DFT results

| formula | symmetry | case | theory | volume [Å³ per atom] | expt. |
|---|---|---|---|---|---|
| Pt3Zn4 | R-3m, No. 166 | - | PBEsol | 15 | - |
| Mn2Co5Pt | P4mm, No. 99 | - | PBEsol | 12 | - |
| PbMgS2 | P3m1, No. 156 | P = 4 GPa | optB86b-vdW | 26 | - |
| Sn3Te4 | P2_1/c, No. 14 | - | r2SCAN+rVV10 | 33 | - |
| RbMg4Sb3 | P4/mmm, No. 123 | +0.5% [001] uniaxial strain | AM05 | 31 | - |
| As3N5 | C2/c, No. 15 | P = 5 GPa | r2SCAN | 14 | - |
| InGa4AlN6 | P3, No. 143 | -1.5% [0001] uniaxial strain | GFN1-xTB (tight binding) | 13 | - |
| YScSi | I4/mmm | - | r2SCAN | 23 | - |
| La2GeCl2 | R-3m, No. 166 | (0001) plane strained biaxially by +1.6% | r2SCAN+D3(BJ) | 31 | - |
| SrLiP | P6_3/mmc, No. 194 | - | optPBE-vdW | 22 | - |
| MgHgGe2As4 | I-4 | - | HSE06 | 25 | - |
| FeCo2Ga | P4/mmm, No. 123 | - | r2SCAN | 11 | FeCo2Ga (Fm-3m): volume 11.80 Å³/atom (diffraction) |
| CaO2 | I4/mmm, No. 139 | P = 8 GPa | PBEsol | 11 | - |
| RuAg | Pm-3m, No. 221 | - | LDA | 15 | - |
| Ti2Al7 | Fmmm | - | EAM (force field) | 18 | - |
| K2MoOCl5 | I4mm, No. 107 | - | SevenNet-l3i5+D3(BJ) (machine-learned potential) | 26 | K2MoOCl5 (Pnma): volume 25.21 Å³/atom (diffraction) |